Calculated properties

| Formula | Method | Volume [Å³ per atom] | lab value |
|---|---|---|---|
| face-centered cubic Pb | r²SCAN | 31.0 | volume 30.33 Å³/atom (diffraction) |